First-principles data

We ran PBEsol on SrSnP in P21/m (remark: doubtful) and found that its D(E) averaged from about 0.4 eV below to about 0.4 eV above EF is 0.385 states/eV per atom.
When monoclinic Zr2InC in #8 is calculated with PBEsol, the D(E) averaged from about 0.4 eV below to about 0.4 eV above EF is 0.418 states/eV per atom and the maximum phonon frequency at Γ (simulation cell) is 595.3 cm-1.
We ran BEEF-vdW on Ca6Si2SO in C2/m and found that its theoretical energy gap is 0.78 eV.
We ran MS0 on MgPd3Ag2 in P-3m1 and found that its heat of formation is -0.31 eV atom⁻¹.
When tetragonal cadmium orthosilicate in #139 is calculated with PBEsol, the cell volume per atom is 10.4 Å^3/atom.
In the lab, Nb3Rh (Pm-3n) shows a volume of 16.73 Å³/atom (diffraction). When A15 Nb3Rh is calculated with r2SCAN, the cell volume per atom is 17.0 Å^3/atom.
Experimentally, HgNi (AuCu (L1_0) type, P4/mmm) has a density of 15.4 g/cm³ (X-ray density, X-ray diffraction). When cubic HgNi in #221 is calculated with r2SCAN, the a-axis lattice constant is 3.110 Å, the density ρ is 14.31 g/cm3, the mean nearest-neighbor separation is 2.694 Å, the d_min(Hg–first shell) is 2.694 Å and the distance from Hg to its farthest first-shell neighbor is 2.694 Å.
When cubic Hf2FeCu in #225 is calculated with PBEsol, the lowest zone-centre optic mode frequency (negative when imaginary) is 128.8 cm-1.